Crystal; Space group; Case; Method; Remark; Result; experiment
MgBeH2F2; C2; -; r²SCAN+D3(BJ)-ATM; -; "orientationally averaged electronic relative permittivity ε_r,∞ 1.889; isotropically averaged refractive index n(λ → ∞) 1.375"; -
Rb2LiTlI4; P2/m; -; AK13; -; "orientationally averaged electronic relative permittivity ε_r,∞ 2.882; isotropically averaged refractive index n(λ → ∞) 1.698"; -
ordered LiZn0.5Cd0.5InSe3; P1; -; DFT-PBEsol; doubtful; "orientationally averaged electronic relative permittivity ε_r,∞ 6.680; isotropically averaged refractive index n(λ → ∞) 2.585"; -
Na2LiRhH6; P-3m1; -; r²SCAN+D3(BJ)-ATM; -; "orientationally averaged electronic relative permittivity ε_r,∞ 3.061; isotropically averaged refractive index n(λ → ∞) 1.750; Δn (n_e − n_o) 0.023"; -
ordered Al0.5In0.5N; P-4m2; +2% uniaxial strain along [100]; DFT-PBEsol; doubtful; "orientationally averaged electronic relative permittivity ε_r,∞ 6.459; isotropically averaged refractive index n(λ → ∞) 2.541"; -
BaAg2SiS3Se; Cm; -; DFT-r2SCAN; -; "orientationally averaged electronic relative permittivity ε_r,∞ 5.874; isotropically averaged refractive index n(λ → ∞) 2.424"; -
ordered Hf0.5Ti0.5SnC2; P3m1; -3% biaxial strain in the (11-20) plane, other dimensions held; DFT-PBEsol; doubtful; "orientationally averaged electronic relative permittivity ε_r,∞ 12.16; isotropically averaged refractive index n(λ → ∞) 3.487"; -
La2S2Se; Immm; -; DFT-PBEsol; -; "orientationally averaged electronic relative permittivity ε_r,∞ 5.900; isotropically averaged refractive index n(λ → ∞) 2.429"; -
rock-salt CaO; Fm-3m; +1.6% biaxial strain in the (111) plane, other dimensions held; DFT-r2SCAN; -; "orientationally averaged electronic relative permittivity ε_r,∞ 3.510; isotropically averaged refractive index n(λ → ∞) 1.874; Δn (n_e − n_o) -0.007"; "unstrained CaO (Fm-3m): electronic permittivity = 3.27; unstrained CaO (lime, cubic, Fm-3m): refractive index = 1.837 (at 589 nm)"
Al3BP3Sb; Amm2; -; DFT-PBEsol; doubtful; "orientationally averaged electronic relative permittivity ε_r,∞ 10.12; isotropically averaged refractive index n(λ → ∞) 3.181"; -
LiAg3TiSeS3; R3m; -; PBEsol+U; -; "orientationally averaged electronic relative permittivity ε_r,∞ 6.295; isotropically averaged refractive index n(λ → ∞) 2.509"; -
SrBiAsO6; P312; -; DFT-PBEsol; -; "orientationally averaged electronic relative permittivity ε_r,∞ 4.219; isotropically averaged refractive index n(λ → ∞) 2.054; Δn (n_e − n_o) -0.367"; -
Cs2NaTaTe3Se; Cm; -; DFT-PBEsol; -; "orientationally averaged electronic relative permittivity ε_r,∞ 5.262; isotropically averaged refractive index n(λ → ∞) 2.294"; -
Al4NP2As; Pmm2; +0.5% uniaxial strain along [001]; r²SCAN+D3(BJ)-ATM; doubtful; "orientationally averaged electronic relative permittivity ε_r,∞ 7.698; isotropically averaged refractive index n(λ → ∞) 2.775"; -
Si2S3O; C2; -; DFT-PBEsol; -; "orientationally averaged electronic relative permittivity ε_r,∞ 4.584; isotropically averaged refractive index n(λ → ∞) 2.141"; -
ordered CuIn0.5Ga0.5Te2; I-4; -; r²SCAN+D3(BJ); doubtful; "orientationally averaged electronic relative permittivity ε_r,∞ 9.052; isotropically averaged refractive index n(λ → ∞) 3.009"; -
Rb2SeCl4IBr; I4mm; -; EV93; -; "orientationally averaged electronic relative permittivity ε_r,∞ 3.751; isotropically averaged refractive index n(λ → ∞) 1.937"; -
Au3NbTe4; P-43m; -2% biaxial strain in the (110) plane; DFT-PBEsol; doubtful; "orientationally averaged electronic relative permittivity ε_r,∞ 11.87; isotropically averaged refractive index n(λ → ∞) 3.445"; -
La2Zr2O5Te2; I4/mmm; -; DFT-PBEsol; doubtful; "orientationally averaged electronic relative permittivity ε_r,∞ 7.346; isotropically averaged refractive index n(λ → ∞) 2.710"; -
Cs2Li4Br5Cl; I-42m; -; DFT-PBEsol; -; "orientationally averaged electronic relative permittivity ε_r,∞ 2.977; isotropically averaged refractive index n(λ → ∞) 1.725; Δn (n_e − n_o) -0.004"; -
Li3YSc2S3Te3; P31m; -; HLE16; -; "orientationally averaged electronic relative permittivity ε_r,∞ 6.254; isotropically averaged refractive index n(λ → ∞) 2.501"; -
Ba3HfZr2O9; P-3m1; -; DFT-r2SCAN; -; "orientationally averaged electronic relative permittivity ε_r,∞ 4.435; isotropically averaged refractive index n(λ → ∞) 2.106; Δn (n_e − n_o) 0.000"; -
AgGaSe2O8; C2/m; -; DFT-PBEsol; doubtful; "orientationally averaged electronic relative permittivity ε_r,∞ 3.823; isotropically averaged refractive index n(λ → ∞) 1.955"; -
Ba2SrCaS4; Cmmm; -; DFT-PBEsol; -; "orientationally averaged electronic relative permittivity ε_r,∞ 5.034; isotropically averaged refractive index n(λ → ∞) 2.244"; -
Rb2Ca2SbBi; P4mm; -; AK13; -; "orientationally averaged electronic relative permittivity ε_r,∞ 4.983; isotropically averaged refractive index n(λ → ∞) 2.232"; -
Ca3N2; R-3c; -; DFT-PBEsol; doubtful; "orientationally averaged electronic relative permittivity ε_r,∞ 6.875; isotropically averaged refractive index n(λ → ∞) 2.622"; -
Ba2MgP2; Cmc21; -; DFT-PBEsol; doubtful; "orientationally averaged electronic relative permittivity ε_r,∞ 8.986; isotropically averaged refractive index n(λ → ∞) 2.998"; -
ordered CdS0.5Se0.25Te0.25; I-42m; -; DFT-PBEsol; doubtful; "orientationally averaged electronic relative permittivity ε_r,∞ 7.743; lattice thermal conductivity (κ_xx + κ_yy + κ_zz)/3 at 300 K 5.150 W m-1 K-1; κ_ph(300 K) perpendicular to the c axis 5.416 W m-1 K-1; c-axis lattice thermal conductivity at 300 K 4.616 W m-1 K-1; directionally averaged lattice thermal conductivity at 300 K without isotope scattering 5.231 W m-1 K-1; isotropically averaged refractive index n(λ → ∞) 2.783"; -
MgZn3S2Se2; C2; -; DFT-PBEsol; -; "orientationally averaged electronic relative permittivity ε_r,∞ 6.081; isotropically averaged refractive index n(λ → ∞) 2.466"; -
PdF4; Fdd2; +2.4% biaxial strain in the (001) plane, other dimensions held; r²SCAN+D3(BJ)-ATM; doubtful; "orientationally averaged electronic relative permittivity ε_r,∞ 4.026; isotropically averaged refractive index n(λ → ∞) 2.006"; -
MgCu2Te2; R-3m; -; DFT-PBEsol; doubtful; "orientationally averaged electronic relative permittivity ε_r,∞ 12.76; isotropically averaged refractive index n(λ → ∞) 3.571"; -
KInMo2O8; P-3m1; -; DFT-PBEsol; -; "orientationally averaged electronic relative permittivity ε_r,∞ 3.102; isotropically averaged refractive index n(λ → ∞) 1.761"; -